- MoSSe₃Ta in P3m1, trigonal: DFT (PBEsol) density of states within about 0.2 eV of the Fermi level 0.429 states/eV per atom
- HfVSi in P4/nmm: DFT-LDA density of states within about 0.2 eV of the Fermi level 0.451 states/eV per atom
- hexagonal CoGeMn in P6₃/mmc, hexagonal, (10-10) plane strained biaxially by +0.8%: DFT-LDA density of states within about 0.2 eV of the Fermi level 0.883 states/eV per atom, spin polarisation near the Fermi level -26.26 %, largest spin moment on one atom 2.781 μB; vs experiment: CoGeMn (hexagonal Ni2In-type, P63/mmc): ordered moment = 2.4 μB (for Mn, NMR)
- ZrTiAg in I4mm: hybrid DFT (HSE06) density of states within about 0.2 eV of the Fermi level 0.367 states/eV per atom, mean Fermi velocity 5.024 10⁵ m/s, shear modulus (Hill average) 51.71 GPa, Young's modulus (Hill average) 134.4 GPa, elastic constant C11 186.8 GPa, elastic constant C12 57.00 GPa
- face-centered cubic Pd, +1.6% strain along the [111] axis, no transverse cell relaxation: DFT (PBEsol) density of states within about 0.2 eV of the Fermi level 2.232 states/eV per atom, mean Fermi velocity 2.928 10⁵ m/s, Drude plasma energy (mean over directions) 7.404 eV, Drude plasma energy (in the basal plane) 7.510 eV, Drude plasma energy (along c) 7.187 eV, resistivity times mean free path, ρλ (mean over directions) 4.103 10⁻¹⁶ Ω m²; vs experiment: unstrained Pd (Fm-3m): plasma energy = 6.5 eV (crystalline, Drude range up to 0.16 eV, damping 0.16 eV, optical), plasma energy = 6.5 eV (crystalline, Drude fit)
- GeSb₂Se₂Te₂ in R-3m, rhombohedral, +2% (10-10) biaxial strain, out-of-plane dimension fixed: DFT (PBEsol) density of states within about 0.2 eV of the Fermi level 0.112 states/eV per atom, energy relative to the unstrained cell 8.482 meV/atom, mean in-plane stress, positive in tension 2.429 GPa
- HgInPTe in R3m, rhombohedral, +3% (10-10) biaxial strain, out-of-plane dimension fixed: DFT-LDA density of states within about 0.2 eV of the Fermi level 0.053 states/eV per atom, energy relative to the unstrained cell 20.04 meV/atom, mean in-plane stress, positive in tension 3.454 GPa
- AlC₂N₂Ti₃ in P3m1, trigonal: SG4 density of states within about 0.2 eV of the Fermi level 0.307 states/eV per atom
- CdSe₂Sn in P4/mmm, tetragonal: DFT (r2SCAN) density of states within about 0.2 eV of the Fermi level 0.162 states/eV per atom, mean Fermi velocity 7.632 10⁵ m/s
- AlCaSb in I4/mmm, tetragonal: LAK density of states within about 0.2 eV of the Fermi level 0.422 states/eV per atom
- ordered SrNiRuSi₁.₅Ge₀.₅ in C2, monoclinic, (001) plane strained biaxially by +0.75%: DFT (r2SCAN) density of states within about 0.2 eV of the Fermi level 0.352 states/eV per atom, energy relative to the unstrained cell 1.170 meV/atom, mean in-plane stress, positive in tension 1.335 GPa
- ordered Ba₀.₅Ca₀.₅ZnAl in P-3m1, trigonal: HSEsol density of states within about 0.2 eV of the Fermi level 0.394 states/eV per atom, shear modulus (Hill average) 33.68 GPa, Young's modulus (Hill average) 80.82 GPa, elastic constant C11 111.0 GPa, elastic constant C12 23.23 GPa, elastic constant C13 15.90 GPa
- D03-ordered AlFe₃, (001) plane strained biaxially by +1%: TASK density of states within about 0.2 eV of the Fermi level 0.670 states/eV per atom, mean Fermi velocity 3.938 10⁵ m/s, spin polarisation near the Fermi level -57.52 %, largest spin moment on one atom 2.696 μB; vs experiment: unstrained AlFe3 (Fm-3m): ordered moment = 1.5 μB (for Fe)
- ReB2-type B₂Ru: rev-vdW-DF2 density of states within about 0.2 eV of the Fermi level 0.377 states/eV per atom
- Ba₂Ga₃Si in P-6m2, hexagonal: hybrid DFT (HSE06) density of states within about 0.2 eV of the Fermi level 0.438 states/eV per atom
- MgScTa in P3m1, trigonal: PBEsol+SOC density of states within about 0.2 eV of the Fermi level 0.662 states/eV per atom, mean Fermi velocity 2.752 10⁵ m/s